Simulation summary

Crystal & Symmetry & System & experiment & Theory & Remark & Theoretical band gap [eV] \\
\hline
C$_{4}$H$_{6}$ & C2/m & - & - & HSE06+D3(BJ) & - & 6.1 \\
ordered ZnSe$_{0.125}$Te$_{0.875}$ & Fmm2 & - & - & HSE06 & - & 2.2 \\
SiH$_{3}$F$_{2}$NOS & P-1 & under an applied pressure of 0.5 GPa & - & HSE06+D3 & - & 7.2 \\
Ba$_{3}$Nb$_{2}$O$_{8}$ (barium niobium oxide) & R-3m & in the unit cell of Sr$_{3}$Nb$_{2}$O$_{8}$ & - & mBJ & - & 5.7 \\
Cs$_{2}$PtF$_{6}$ (cesium platinum fluoride) & P-3m1 & applied [1-100]–[11-20] shear of +2.25% & - & B3LYP & - & 5.0 \\
BeZn$_{4}$Te$_{5}$ (beryllium zinc telluride) & I-4 & - & - & DD-PBE0 & - & 2.5 \\
C$_{6}$H$_{8}$N$_{8}$O$_{8}$ & C2/m & - & - & DD-PBE0 & - & 2.7 \\
ZrNi$_{2}$Cd$_{5}$ intermetallic & I4/mmm & in the unit cell of ZrNi$_{2}$Al$_{5}$ & - & PBEsol & - & 0.0 \\
CIN & R3m & - & - & HSE06+D3 & - & 5.8 \\
SnTe (tin telluride) & I4$_{1}$md & - & SnTe (rock salt, Fm-3m): band gap = 0.18 eV & SCAN+rVV10 & - & 0.0 \\
InAl$_{3}$BP$_{5}$ & Cm & - & - & HSE06 & - & 1.7 \\
CaCu$_{3}$InS$_{4}$ (calcium copper indium sulfide) & Ama2 & - & - & r²SCANh & - & 1.6 \\
B$_{6}$As$_{5}$Sb & Cm & under biaxial strain of +2% in the (001) plane & - & HSE12s & - & 1.2 \\
MnPd11 & Immm & +1.6% biaxial strain in the (001) plane, other dimensions held & - & PBEsol & not the ground state & 0.0 \\
AgSeO₃ & P2₁/m & - & - & PBEsol & - & 0.6 \\
Sn$_{2}$MoS$_{2}$Se$_{4}$ & P3m1 & - & - & HSE06 & - & 0.0 \\
Y3La3Ta2O14 & C2 & - & - & PBEsol & - & 3.6 \\
FeRh$_{3}$Al$_{2}$ intermetallic & P4/mmm & - & - & PBEsol & - & 0.0 \\
CSe$_{2}$ & Pa-3 & under an applied pressure of 4 GPa & - & HSE06 & - & 2.5 \\
chalcopyrite ZnSnP2 & I-42d & +1% biaxial strain in the (001) plane & unstrained ZnSnP2 (chalcopyrite, I-42d): band gap = 1.45 eV & r²SCAN & - & 1.2 \\
Sr$_{2}$Zn$_{3}$Al$_{5}$ intermetallic & P-4m2 & under biaxial strain of -1.5% in the (110) plane & - & r²SCAN-L & - & 0.0 \\
RbKTiCl6 & I-4 & - & - & HSE06 & - & 3.6 \\
InNbPt$_{2}$ intermetallic & P4/mmm & - & - & HSE06 & - & 0.0 \\
ordered Mg$_{0.5}$Cd$_{0.5}$S & Pmc2$_{1}$ & - & - & mBJ & - & 3.6 \\
Ca2H3Br & P-3m1 & -0.8% uniaxial strain along [0001] & - & HSE06 & - & 2.6 \\
Sc$_{5}$MnPd$_{4}$ intermetallic & P4/mmm & collinear AFM, moments changing sign from one (100) plane to the next & - & PBEsol & - & 0.0 \\
Pd$_{4}$Te$_{3}$SeBr$_{8}$ & Cm & in the unit cell of Pd$_{4}$Te$_{3}$SeI$_{8}$ & - & r²SCAN+D3(BJ) & - & 1.0 \\
alpha-tetrathiafulvalene (C6H4S4) & P21/c & at 6 GPa & - & r²SCAN+D3(BJ) & - & 0.9 \\
cubic perovskite BaZrO$_{3}$ & - & under biaxial strain of -1% in the (110) plane & unstrained BaZrO3 (cubic perovskite, Pm-3m): band gap = 5.3 eV & HISS & - & 5.5 \\
Mo$_{4}$Al intermetallic & I4/m & - & - & r²SCAN & - & 0.0 \\
Pb$_{3}$HgTe$_{4}$ (lead mercury telluride) & P-1 & C2/m atomic arrangement & - & PBEsol & - & 0.0 \\
stannite Cu$_{2}$CdGeSe$_{4}$ & I-42m & under biaxial strain of +1% in the (001) plane & unstrained Cu2CdGeSe4 (tetragonal stannite, I-42m): band gap = 1.2 eV (single crystal, 300 K, optical absorption) & HSE06 & - & 0.8 \\